First-principles data

(0001) beta-Si3N4 surface, thickness t = 7.3 Å | HSE06@PBE | calculated lowest direct bandgap 3.273 eV [observed: bulk Si3N4 (cubic spinel, Fd-3m): band gap = 4.8 eV (powder, soft X-ray absorption and emission spectroscopy)]
(110) chalcopyrite Ga2PAs surface [I-42d], thickness t = 5.9 Å | PBE+D3 | calculated lowest direct bandgap 0.564 eV [observed: GaP0.5As0.5 (alloy, F-43m): smallest direct gap = 2.04 eV (polycrystal, 1e+17 carriers per cm³, 300 K, electroreflectance)]
(11-20) Sc2CSe surface [R3m], thickness t = 7.6 Å | PBE0 | calculated lowest direct bandgap 2.418 eV
hexagonal-diamond Ge [P63/mmc], (10-10) surface, 17.3 Å film, hydrogen-capped | HSE06 (remark: doubtful: the step to a band edge, which was taken from another method's bands, may not hold here) | calculated lowest direct bandgap 1.092 eV